Task: estimate the PBEsol result for orthorhombic PtRuS4 [Cmmm].
Answer: mean atomic volume 17.5 Å³/atom

Task: estimate the GFN1-xTB (tight binding) result for monoclinic AlGaP2 [P2/m].
Answer: mean atomic volume 23.0 Å³/atom

Q: What does PET-OMat-S (machine-learned potential) give for hexagonal Si4C3Ge [P6_3mc] (uniaxial strain ε = -1.5% along [0001])?
A: The mean atomic volume is 12.7 Å³/atom.

Task: estimate the PET-MAD-S 1.6+D3(BJ) (machine-learned potential) result for PbSiAs2 [R3m] (at 4.5 GPa).
Answer: mean atomic volume 25.7 Å³/atom

Task: estimate the MACE-MPA-0 (machine-learned potential) result for CuPt-ordered GaAlAs2 [R3m] (at 2 GPa).
Answer: mean atomic volume 22.9 Å³/atom

Q: What does PBE give for Zn3SeTe2 [P-3m1]?
A: The mean atomic volume is 22.5 Å³/atom.

Q: What does PBE+D3(BJ) give for trigonal TiWSe4 [P-3m1]?
A: The mean atomic volume is 20.4 Å³/atom.

Task: estimate the PBE result for cubic CdTm [Pm-3m].
Answer: mean atomic volume 27.1 Å³/atom
In the lab, it shows a volume of 24.21 Å³/atom (diffraction).